Calculated properties

SnSi$_2$ in Imma, at 0.5 GPa; r2SCAN; cell length a: 4.045 Å; lattice constant b: 12.31 Å; lattice constant c: 5.810 Å; density ρ: 4.014 g/cc; mean nearest-neighbour distance: 2.431 Å; shortest center-to-vertex distance in the Sn coordination polyhedron: 2.591 Å
CuRuHfSc in F$\bar{4}$3m; r2SCAN; ρ(300 K): 14 micro-ohm cm
Sn2OFBr in Cmme; r2SCAN+D3(BJ)-ATM; ε$_∞$ (isotropic average): 5.668; mean long-wavelength refractive index: 2.381
Cs2CaICl3 in Immm; LDA; highest zone-center phonon frequency of the computed cell: 296.8 1/cm
Zn$_6$SeS$_5$ in P31m; PET-MAD-S 1.6 (machine-learned potential); mixing enthalpy with respect to P63mc ZnS and P63mc ZnSe: 4.300 meV/atom
Pb3Sn2S2Se3 in R3m, -1.5% biaxial strain in the (11-20) plane; rMS-RPBEl; V/N: 27 Å³ per atom
Zn$_4$SeSPo$_2$ in I$\bar{4}$, +2% uniaxial strain along [110]; PET-MAD-S 1.6 (machine-learned potential) (remark: without LO-TO splitting); maximum zone-center phonon frequency (no LO-TO splitting): 268 1/cm
AlAuPd$_2$ in P4/mmm; r2SCAN; E$_{form}$: -0.6 eV atom⁻¹
L10 PtCo in P4/mmm; PET-OMat-S (machine-learned potential); V/N: 13 Å³ per atom; vs lab value: volume = 13.34 Å³/atom (diffraction)
VTe2 in P-3m1, on the lattice of SnTe2; PBEsol; near-Fermi-level density of states (DOS, window half-width ≈ 0.2 eV): 1.805 states/eV per atom; mean Fermi velocity ⟨v$_F$⟩: 1.927 10⁵ m/s; DOS spin polarization near E$_F$: 68.16 %; maximum site-projected spin moment: 1.918 μB
Pb$_2$CGe in P6$_3$mc; PBEsol; B$_0$: 57 GPa
Al$_2$In$_2$NP$_3$ in C2; GFN1-xTB (tight binding); V/N: 21 Å³ per atom